Task: estimate the DD-r2SCANH result for VNa2RbO4 [I-42m].
Answer: calculated Eg 7.6 eV

Q: What does PBEsol give for SrPtAl2 [P21/m]?
A: The E_f is -0.8 eV atom⁻¹.

Task: estimate the r²SCAN result for Ca4GeTe2S3 [C2] (-0.8% uniaxial strain along [100]).
Answer: volume per atom 27 A^3/atom

Task: estimate the vdW-DF2 result for LiPS [P21/m].
Answer: isotropic shear modulus μ (Hill approximation) 18.95 GPa, Young's modulus E in the Hill approximation 47.34 GPa and polycrystalline Poisson's ratio ν (Hill average) 0.249

Task: estimate the LAK result for WMoSe6 [P4mm] (remark: doubtful: it includes the strain energy of another functional's geometry).
Answer: E_f 0.1 eV atom⁻¹

Q: What does r²SCAN give for AgCu4PdSn2 [Pmm2]?
A: The E_f is 0.0 eV atom⁻¹.

Task: estimate the HSE06+D3 result for AsCl3 [R-3] (at 6 GPa) (remark: without LO-TO splitting).
Answer: highest Γ-point phonon frequency 403 cm⁻¹

Task: estimate the PBEsol result for Hg5STe4 [Imm2] (remark: doubtful: it includes the strain energy of another functional's geometry).
Answer: E_f -0.2 eV atom⁻¹

Q: What does HSE06 give for Bi3PdRh4La2 [P-4m2] (remark: without LO-TO splitting)?
A: The highest Γ-point phonon frequency is 219 cm⁻¹.

Q: What does PBEsol+DMFT give for TaCrW2C3 [R3m]?
A: The maximum long-time d-shell magnetic moment in the paramagnetic phase is 0.275 Bohr magnetons, the largest instantaneous d-shell moment m_inst is 1.924 Bohr magnetons and the QP mass enhancement is 1.126.

Task: estimate the MACE-MPA-0 (machine-learned potential) result for Ni4PdCo2 [I4mm] (remark: without LO-TO splitting).
Answer: highest Γ-point phonon frequency 253 cm⁻¹

Task: estimate the PET-OMat-S (machine-learned potential) result for Mo5Ni4 [I4/mmm] (+2% uniaxial strain along [110]).
Answer: energy difference ΔE with respect to the unstrained lattice 2.045 meV/atom and longitudinal stress in uniaxial tension (+) or compression (−) 2.459 GPa

Q: What does MACE-MPA-0 (machine-learned potential) give for VTaO4 [Pmn21] (remark: without LO-TO splitting)?
A: The highest Γ-point phonon frequency is 781 cm⁻¹.

Task: estimate the G0W0+BSE result for Te2SeSO8 [Cm] (ε = +1% along [010], all other strain components zero).
Answer: binding energy of the lowest zero-momentum exciton 0.475 eV, lowest dipole-allowed exciton energy 4.253 eV and refractive index at 589 nm including excitonic effects 2.228

Task: estimate the HSE06 result for ZnGeAs2 [P-4m2] (remark: doubtful).
Answer: calculated Eg 0.2 eV
As measured, ZnGeAs2 (chalcopyrite, I-42d) has a band gap of 1.16 eV.

Q: What does PBEsol+SOC give for TiPdAu [I4mm]?
A: The mean density of states in a window of roughly ±0.2 eV centred on EF is 0.516 states/eV per atom.

Task: estimate the r²SCAN result for AgMgP [P4/nmm].
Answer: second-order elastic constant C44 39.89 GPa, polycrystalline Poisson's ratio ν (Hill average) 0.310, longitudinal acoustic velocity (polycrystalline average) 5.138 km/s, transverse elastic wave velocity in the polycrystal 2.697 km/s and elastic-constant Debye temperature TD 344.8 K

Q: What does SOGGA give for B19 PdTi [Pmma] (-1% [001] uniaxial strain)?
A: The volume per atom is 15 A^3/atom.
In experiments on unstrained PdTi (Pm-3m), the volume is 16.08 Å³/atom (diffraction).

Q: What does PET-MAD-S 1.6 (machine-learned potential) give for Mg3CdZn2Te6 [Cm] (remark: without LO-TO splitting)?
A: The highest Γ-point phonon frequency is 275 cm⁻¹.

Q: What does SevenNet-0 (machine-learned potential) give for Al5Ag3IrRu [Cm]?
A: The lowest optical phonon frequency at Γ (imaginary shown as negative) is -33.44 cm⁻¹.

Q: What does PBEsol+D3 give for CuAl2O4 [P-42m]?
A: The mean density of states in a window of roughly ±0.2 eV centred on EF is 0.510 states/eV per atom, the near-EF spin polarization is -99.73 % and the maximum site-projected spin moment is 0.593 Bohr magnetons.

Q: What does r²SCAN give for AlCu4Ni2 [R3m] (-2.4% biaxial strain parallel to (0001), zero out-of-plane strain) (remark: doubtful)?
A: The near-EF spin polarization is -35.29 % and the maximum site-projected spin moment is 0.427 Bohr magnetons.

Task: estimate the TASK result for In4Ga2Se5S [P3m1].
Answer: hole eff. mass (directional harmonic avg.) 0.429 m0

Q: What does mBJ give for InAu2AsSe4 [I-4] (fixed Au2GaAsSe4 cell)?
A: The hole eff. mass (directional harmonic avg.) is 3.107 m0.

Task: estimate the HSE06 result for GaAl2InSb3As [Pm] (+2% biaxial strain parallel to (001)).
Answer: calculated minimum direct band gap 0.200 eV, energy difference ΔE with respect to the unstrained lattice 9.019 meV/atom and direction-averaged in-plane stress σip (positive for tension) 2.350 GPa

Task: estimate the r2SCAN+D3(BJ) result for C10H12P2O4 [P-1] (at 0.5 GPa).
Answer: relative volume change -4.232 %

Q: What does HSE06 give for In2Al6N [Fm-3m] (remark: doubtful)?
A: The mean density of states in a window of roughly ±0.2 eV centred on EF is 0.236 states/eV per atom.

Q: What does r²SCAN give for monoclinic Ga2Se3 (-0.5% [010] uniaxial strain)?
A: The energy difference ΔE with respect to the unstrained lattice is 0.128 meV/atom and the longitudinal stress in uniaxial tension (+) or compression (−) is -0.257 GPa.

Task: estimate the PBEsol result for AuHf3N [Pm-3m].
Answer: incompressibility 192 GPa

Task: estimate the r²SCAN result for Ga4NPAs2 [P3m1].
Answer: mean density of states in a window of roughly ±0.2 eV centred on EF 0.057 states/eV per atom

Q: What does r²SCAN give for Ni8CuRhAl10 [I4/mmm] (+4.5% biaxial strain in the (001) plane)?
A: The ε⊥ (normal to the (001) plane) is -4.961 %.

Task: estimate the MACE-MPA-0 (machine-learned potential) result for Sn4MgS5 [I4/m] (remark: doubtful: the cell is unstable against strain in DFT).
Answer: second-order elastic constant C44 2.37 GPa and polycrystalline Poisson's ratio ν (Hill average) 0.389